Computed values

r2SCAN gives ordered InP₀.₆As₀.₄ in #8 a lattice parameter a of 7.329 Å, a b-axis length of 21.16 Å and a c-axis lattice parameter of 4.234 Å. PBEsol gives Ag substituting for Zn (site 1 of 2) in Zn2HfSnO6 in R3 (25% Ag) a total magnetization of the cell of 1 μB and a maximum spin magnetic moment on a single atom of 0.360 μB. r2SCAN gives a Sn_Ge center (next to 6 Pd and 3 Ti) in TiPdGe in #189 (substituted fraction x = 1/9) a substitution energy of 0.83 eV. PBEsol gives Al2B2N3P in Cm a lattice parameter a of 10.70 Å, a b-axis length of 2.693 Å, a c-axis lattice parameter of 6.565 Å, a mass density of 2.752 g/cm³, a ⟨dNN⟩ of 1.641 Å and an angle β between the conventional lattice vectors a and c of 108.6 deg. PBE predicts that CoNiAsP in Pmm2 has a near-Fermi-level density of states (DOS, window half-width ≈ 0.4 eV) of 0.622 states/eV per atom. PBE gives ordered W₀.₅Mo₀.₅GeSi(100) in #65 (4.7 Å thick layer) a ⟨dNN⟩ of 2.610 Å, a film thickness measured between the outermost atomic centers of 3.183 Å and a separation of the closest pair of atoms of 2.537 Å. SevenNet-l3i5+D3(BJ) (machine-learned potential) gives monoclinic Ag₂CO₃ a volume per atom of 12.6 A^3/atom. Measurements on it find a volume of 12.57 Å³/atom (diffraction). PBE gives Sr substituting for K in KNO3 in R3m (1 in 7) a substitution energy of -0.90 eV. MACE-MPA-0 (machine-learned potential) predicts that TiGeN2O in Cc has a volume per atom of 15.9 A^3/atom. PBEsol predicts that LuGaO₃(001) in #12 (17.9 Å thick layer) has a valence band maximum below the vacuum level of 6.42 eV. PBEsol gives ordered PbSe₀.₅Te₀.₅(112̄0) in #166 (4.4 Å thick layer) a valence band maximum below the vacuum level of 4.76 eV. RPBE+D3 gives a (010) film of GaAl2P3 (about 12 Å thick ({110} on the underlying cubic axes)) a valence band maximum below the vacuum level of 5.69 eV. PBEsol gives RuGe₂ in #225 a volume per atom of 16.8 A^3/atom. PBEsol gives La₂Pd₃IrGe₄ in #99 a near-Fermi-level density of states (DOS, window half-width ≈ 0.4 eV) of 0.589 states/eV per atom. PBEsol predicts that CoNiCu in P3m1 has a lattice parameter a of 2.462 Å, a c-axis lattice parameter of 6.100 Å, a mass density of 9.393 g/cm³, a ⟨dNN⟩ of 2.434 Å and a separation of the closest pair of atoms of 2.419 Å. vdW-DF2 predicts that a neutral V_Mo center in ordered W₀.₅Mo₀.₅S₂ in #187 (24-atom simulation cell) (remark: doubtful: the moment doesn't fit the electron count, so bands are partly filled on this k-mesh) has a total magnetization of the cell of 1.842 μB and a maximum spin magnetic moment on a single atom of 0.261 μB. PBE predicts that a C_N center in a sheet of BN (substituted fraction x = 1/16) has a valence band maximum below the vacuum level of 5.52 eV. vdW-DF-cx predicts that ordered BaSi₀.₅Ge₀.₅O₃ in #4 has a harmonic average of the effective mass of holes over crystal directions of 5.322 mₑ. PBE predicts that a film, in (111) orientation, of W (ca. 7 Å thick, outermost tungsten exchanged for niobium) has an electron work function of 3.42 eV. LDA gives Al₂CTe(112̄0) in #160 (5.4 Å thick layer) (remark: doubtful: it includes the strain energy of another functional's geometry) a surface energy per unit area of 0.90 J m⁻². PBEsol gives Al substituting for Si (site 2 of 3) in a sheet of Si3H (1 in 24) (remark: doubtful) an electron work function of 4.80 eV. PBE predicts that a neutral V_Co center in LiCoF₄ in #14 (36-atom host supercell, chemical potentials taken from the elemental phases) (remark: not the ground state; doubtful) has a formation energy of 5.68 eV. PBE gives TiNbAlC in P-3m1 a near-Fermi-level density of states (DOS, window half-width ≈ 0.4 eV) of 0.341 states/eV per atom. PBE gives a Cl_S center in WSSe in #164 (substituted fraction x = 1/8) (remark: doubtful: it includes the strain energy of another functional's geometry) a substitution energy of 1.55 eV. PBEsol gives PtPdSi₂(100) in #31 (5.3 Å thick layer) a near-Fermi-level density of states (DOS, window half-width ≈ 0.2 eV) of 0.413 states/eV per atom. HSE06 predicts that a two-dimensional structure of ordered BiSbS₁.₅Te₁.₅ in #8 (1L) (remark: doubtful) has a conduction band minimum below the vacuum level of 4.60 eV. SevenNet-0+D3(BJ) (machine-learned potential) predicts that ordered Hf₀.₅Ti₀.₅O₂(100) in #12 (15.1 Å thick layer) has a surface energy per unit area of 1.18 J m⁻². r2SCAN gives WSiC₂ in #31 a near-Fermi-level density of states (DOS, window half-width ≈ 0.2 eV) of 0.440 states/eV per atom. PBE predicts that an Ag_Ni center in cubic Laves phase ScNi₂ (substituted fraction x = 1/16) has a near-Fermi-level density of states (DOS, window half-width ≈ 0.4 eV) of 0.819 states/eV per atom. r2SCAN gives Rb₂SiF₆(110) in #225 (9.2 Å thick layer) a conduction band minimum below the vacuum level of 0.89 eV. PET-MAD-S 1.6 (machine-learned potential) predicts that a neutral H interstitial in Hf2CS in R-3m (28-atom cell, from the pure elements) has a formation energy of 0.97 eV. r2SCAN predicts that KAg₃H₂N₂ in #160 (remark: doubtful: it includes the strain energy of another functional's geometry) has an enthalpy of mixing ΔH_mix from the R3m end members K₂HN and Ag₂HN of 130.6 meV atom⁻¹.